Computed values

* Pt₃Ni₅ (space group R3m, #160): GGA-PBEsol lattice constant a 2.639 Å, lattice constant c 49.75 Å
* Ca2MgAg4Al3 (space group P-4m2): GGA-PBEsol lattice constant a 4.348 Å, lattice constant c 11.04 Å
* delafossite ScCuO₂ (space group R3̄m, #166), Se replacing Cu (Se_Cu), 1 in 7: r²SCAN lattice constant a 3.203 Å, lattice constant c 17.31 Å, mean distance from the doped site to its 2 nearest neighbours 2.035 Å, change in volume per atom 0.802 %
* chalcopyrite MgSiP₂ (space group I4̄2d, #122), Ru replacing Mg (Ru_Mg), 1 in 10: r²SCAN lattice constant a 5.672 Å, lattice constant c 10.20 Å, mean distance from the doped site to its 4 nearest neighbours 2.344 Å, change in volume per atom -1.273 %
* NbPt₂ (space group Immm, #71), In replacing Pt (In_Pt), 1 in 18: r²SCAN lattice constant a 2.821 Å, lattice constant b 3.994 Å, lattice constant c 8.526 Å, mean distance from the doped site to its 12 nearest neighbours 2.869 Å, change in volume per atom 1.240 %
* K₄AuCuAs₂ (space group C2/m, #12), Cs replacing K (Cs_K), 1 in 16: r²SCAN lattice constant a 7.671 Å, lattice constant b 10.06 Å, lattice constant c 6.002 Å, mean distance from the doped site to its 15 nearest neighbours 3.737 Å, change in volume per atom 1.843 %
* Sc3Zr (space group C2/m): r²SCAN lattice constant a 6.521 Å, lattice constant b 6.521 Å, lattice constant c 9.651 Å
* LiNbO3-type ZnTiO₃ (space group R3c, #161), Ta replacing Zn (Ta_Zn), 1 in 8: r²SCAN lattice constant a 5.125 Å, lattice constant c 13.84 Å, mean distance from the doped site to its 6 nearest neighbours 2.007 Å, change in volume per atom 1.896 %
* Ag₂CuSbS₄ (space group I4̄2m, #121), Cl replacing S (Cl_S), 1 in 16: r²SCAN lattice constant a 5.436 Å, lattice constant c 12.16 Å, mean distance from the doped site to its 4 nearest neighbours 2.749 Å, change in volume per atom 0.302 %
* HfZrGe₂As₂ (space group P4mm, #99), Si replacing As (Si_As) (5-fold site), 1 in 8: r²SCAN lattice constant a 3.661 Å, lattice constant c 8.345 Å, mean distance from the doped site to its 5 nearest neighbours 2.822 Å, change in volume per atom -0.305 %
* LuVO₄ (space group C2/c, #15), Te replacing vanadium (Te_V), 1 in 4: HSE lattice constant a 5.054 Å, lattice constant c 11.03 Å, mean distance from the doped site to its 4 nearest neighbours 1.909 Å, change in volume per atom 3.110 %
* Heusler MnCo₂Si (space group Fm3̄m, #225), Hf replacing Co (Hf_Co), 1 in 16: r²SCAN lattice constant a 5.662 Å, mean distance from the doped site to its 8 nearest neighbours 2.596 Å, change in volume per atom 4.244 %
* Tl₂PtCl₄Br₂ (space group I4/mmm, #139), Bi replacing Pt (Bi_Pt), 1 in 4: r²SCAN lattice constant a 7.108 Å, lattice constant c 10.15 Å, mean distance from the doped site to its 6 nearest neighbours 2.669 Å, change in volume per atom 1.972 %
* ordered W₀.₂₅Mo₀.₇₅ (space group Fm3̄m, #225): r²SCAN lattice constant a 6.308 Å
* V₄AuSiB₂ (space group Amm2, #38): r²SCAN lattice constant a 12.79 Å, lattice constant b 2.976 Å, lattice constant c 5.153 Å, density 7.630 g/cm³, mean distance to the nearest neighbour 2.220 Å, mean distance from Si to its 12 nearest neighbours 2.758 Å
* Ge-III, substitutional Li (Li_Ge) (site 1 of 2), 1 in 48: r²SCAN lattice constant a 5.952 Å, lattice constant c 7.115 Å, mean distance from the doped site to its 4 nearest neighbours 2.823 Å, change in volume per atom 0.117 %
* Sc₃InS₆ (space group R3, #146), As replacing S (As_S) (site 2 of 2), 16.7% As: HSE lattice constant a 6.616 Å, lattice constant c 17.63 Å, mean distance from the doped site to its 4 nearest neighbours 2.780 Å, change in volume per atom 4.212 %
* In2PSb (space group P3m1): r²SCAN lattice constant a 4.394 Å, lattice constant c 21.76 Å
* Hf₂Ge (space group I4/mcm, #140), Be replacing Ge (Be_Ge), 12.5% Be: r²SCAN lattice constant a 6.598 Å, lattice constant c 5.245 Å, mean distance from the doped site to its 10 nearest neighbours 2.732 Å, change in volume per atom -0.869 %
* FeSn2 (space group I4/mcm): r²SCAN (remark: not the ground state) lattice constant a 6.613 Å, lattice constant c 5.302 Å; vs experiment: a = 6.533 Å (295 K, X-ray diffraction)
* Si₂CGe (space group Cmm2, #35): r²SCAN lattice constant a 6.996 Å, lattice constant b 14.05 Å, lattice constant c 4.899 Å
* In₄Al₃As₂Sb₅ (space group Cm, #8), Cd replacing Al (Cd_Al) (next to 4 Sb), 1 in 9: r²SCAN lattice constant a 7.664 Å, lattice constant b 4.426 Å, lattice constant c 25.61 Å, mean distance from the doped site to its 4 nearest neighbours 2.793 Å, change in volume per atom 0.428 %
* RbAgZnS₂ (space group Cmme, #67): HSE lattice constant a 5.996 Å, lattice constant b 13.61 Å, lattice constant c 6.399 Å, density 4.106 g/cm³, mean distance to the nearest neighbour 2.590 Å, mean distance from Ag to its 2 nearest neighbours 2.378 Å
* Sr₂MnZnO₂S₂ (space group Cm, #8): r²SCAN lattice constant a 6.815 Å, lattice constant b 3.940 Å, lattice constant c 11.61 Å
* filled skutterudite YFe₄P₁₂, Se replacing P (Se_P), 4.17% Se: r²SCAN lattice constant a 7.784 Å, mean distance from the doped site to its 4 nearest neighbours 2.366 Å, change in volume per atom 1.039 %
* Ba₂SrAu (space group P4/mmm, #123): r²SCAN lattice constant a 4.087 Å, lattice constant c 10.91 Å
* tetragonal PbTiO₃: GGA-PBEsol lattice constant a 3.875 Å, lattice constant c 4.190 Å, density 7.997 g/cm³, mean distance to the nearest neighbour 1.999 Å, mean distance from Ti to its 5 nearest neighbours 1.929 Å; vs experiment: a = 3.896 Å (perovskite cell, c/a 1.063), density = 7.94 g/cm³
* La₂MnPd₃Sb₄ (space group C222, #21): GGA-PBEsol (remark: not the ground state) lattice constant a 6.446 Å, lattice constant b 6.460 Å, lattice constant c 10.72 Å
* BeCdGe₂P₄ (space group I4̄, #82), Pb replacing Ge (Pb_Ge) (site 1 of 2), 1 in 10: r²SCAN lattice constant a 5.476 Å, lattice constant c 10.79 Å, mean distance from the doped site to its 4 nearest neighbours 2.600 Å, change in volume per atom 1.710 %
* Rh₂ZnGe (space group Fm3̄m, #225): r²SCAN lattice constant a 5.996 Å, density 10.60 g/cm³, mean distance to the nearest neighbour 2.596 Å, shortest distance between two atoms 2.596 Å
* In3N2P (space group Cmc21), Ti substituting for In (site 3 of 3), 1 in 12: GGA-PBEsol lattice constant a 3.685 Å, lattice constant b 19.63 Å, lattice constant c 5.947 Å, mean distance from the doped site to its 2 nearest neighbours 1.968 Å, change in volume per atom -2.267 %
* Ca₃Pt₄Zn₇ (space group P1̄, #2), La replacing Ca (La_Ca) (18-fold site), 1 in 6: r²SCAN lattice constant a 4.282 Å, lattice constant b 8.064 Å, lattice constant c 8.361 Å, mean distance from the doped site to its 18 nearest neighbours 3.389 Å, change in volume per atom 0.662 %